Calculated properties

AgInSn2 [C2/m] by RPBE -> density of electronic states g(E) within roughly 0.2 eV on either side of the Fermi level 0.443 states/eV per atom, Fermi-surface average of vF 10.42 10⁵ m/s
Hf2TiS6, atomically thin sheet by PBE -> IP 6.4 eV
ordered Si0.5Ge0.5O2 [P21, monoclinic] by PBE -> mean atomic volume 16 A^3/atom
LaYLu2O6 [Pm, monoclinic], under uniaxial strain of +2% in the [100] direction, other dimensions fixed by PET-OMAD-S (machine-learned potential) -> strain energy 3.304 meV/atom, uniaxial stress σ (positive in tension) 3.830 GPa
CdHgSSe [P3m1, trigonal] by PBE+D3(BJ) (remark: doubtful) -> isotropic shear modulus μ (Hill approximation) 12.47 GPa, E_VRH 34.66 GPa, elastic tensor component C11 70.07 GPa, elastic tensor component C12 47.82 GPa, elastic tensor component C13 38.33 GPa, elastic tensor component C33 83.94 GPa
ordered WS1.75Te0.25 [Cm, monoclinic], +0.8% uniaxial deformation along [100] by GFN1-xTB (tight binding) -> hole effective mass mh* harmonically averaged over directions 0.648 m_e, strain energy 0.639 meV/atom, uniaxial stress σ (positive in tension) 1.454 GPa
sc As by PBE -> compression modulus 80 GPa [lab value: As (R-3m): bulk modulus 59 GPa]
Sc2Te3, sheet by PBEsol -> me* 0.45 m_e
WMoS2Te2 [Cm, monoclinic], under biaxial strain of +1.5% in the (100) plane, other dimensions fixed by r2SCAN+D3(BJ) -> calculated smallest valence-to-conduction band gap at the same k-point 1.133 eV
HfSi2O6 [C222, orthorhombic], under 4 GPa by PBEsol -> me* 0.56 m_e
Mo2S3Te [Pmn21] by optB86b-vdW -> hole effective mass mh* harmonically averaged over directions 0.944 m_e
LaHf2TaO8 [I-4, tetragonal] by SCAN (remark: doubtful: it includes the strain energy of another functional's geometry) -> E_form -3.6 eV atom⁻¹
α-SnSe [Pnma, orthorhombic], +1.5% uniaxial deformation along [100] by optB88-vdW (remark: doubtful: the k-points may have missed a band edge, or a crossing of bands) -> me* 0.23 m_e
HfZrSnS6 [P3m1, trigonal] by rev-vdW-DF2 -> density of electronic states g(E) within roughly 0.2 eV on either side of the Fermi level 0.400 states/eV per atom
HgZn5S6 [P3m1, trigonal] by PBE -> me* 0.15 m_e
GaAl3N4 [P-43m], +5.4% shear strain between [001] and [110] by PBEsol -> me* 0.42 m_e
ordered W0.75Mo0.25Se2 [P-6m2, hexagonal] by GFN1-xTB (tight binding) (remark: doubtful: it relaxed to a cell whose proportions differ from the given one's by over 8%) -> mean atomic volume 19 A^3/atom
Hg3SeTe2 [P3m1, trigonal], in the Cd3SeTe2 lattice by Stillinger-Weber (force field) -> compression modulus 45 GPa
GdNi2Ga2Al [P6/mmm, hexagonal] by PBE+U -> E_form -0.6 eV atom⁻¹
NiFe [Pm-3m], at 2.5 GPa by LDA -> density of electronic states g(E) within roughly 0.2 eV on either side of the Fermi level 1.549 states/eV per atom, spin polarization around the Fermi energy -83.75 %, highest spin moment of any atom 2.600 μ_B [lab value: Fe0.5Ni0.5 (alloy, Fm-3m) at ambient pressure: ordered moment 2.54 μB (single crystal, for Fe, 300 K, disordered, neutron scattering)]
WZ InP, (0001) in-plane biaxial strain of +2% by Vashishta (force field) -> mean atomic volume 27 A^3/atom [lab value: unstrained InP (F-43m): volume 25.41 Å³/atom (diffraction)]
Pt3Cu3Al2 [R-3m, rhombohedral] by EAM (force field) -> minimum optical phonon frequency ω_min at the Γ point (imaginary modes negative) 36.43 cm^-1
TaAsO [P21/c, monoclinic] by MACE-MPA-0 (machine-learned potential) -> mean atomic volume 16 A^3/atom
AlGaS3 [C2/m, monoclinic] by r2SCAN (remark: doubtful: it includes the strain energy of another functional's geometry) -> E_form -0.9 eV atom⁻¹
LiMg2Zn [Fm-3m] by LAK -> calculated VBM–CBM gap 0.0 eV
HfSSe [P3m1] by PBE+D3(BJ) -> ρ 6.982 g/cc, nearest-neighbor distance averaged over all atoms 2.595 Å, unit cell dimension a 3.662 Å, c 23.72 Å, ⟨d⟩ from the Hf site to its 6 NNs 2.606 Å
Mg2CdZnO4 [R3m, rhombohedral] by SevenNet-l3i5 (machine-learned potential) -> mean atomic volume 11 A^3/atom
LiTaO3 [R-3c], +4.5% biaxial strain in the (0001) plane by PBEsol -> mean atomic volume 11 A^3/atom [lab value: unstrained LiTaO3 (R3c): volume 10.56 Å³/atom (diffraction)]
MgCdSn2O6 [R3, rhombohedral], under uniaxial strain of +2% in the [1-100] direction, other dimensions fixed by MACE-MPA-0 (machine-learned potential) -> strain energy 3.903 meV/atom, uniaxial stress σ (positive in tension) 4.920 GPa
Pb2ZrGeO6 [Amm2, orthorhombic] by SevenNet-l3i5 (machine-learned potential) -> compression modulus 78 GPa
Cs4HgCdTe2 [R-3m, rhombohedral] by HSE06@PBE -> calculated VBM–CBM gap 2.3 eV
ordered InCl0.5Br0.5, atomically thin sheet, strained +3% along both in-plane axes by PBE -> hole effective mass mh* harmonically averaged over directions 0.444 m_e, strain energy 3.500 meV/atom, mean normal membrane stress (tension positive) 0.515 N/m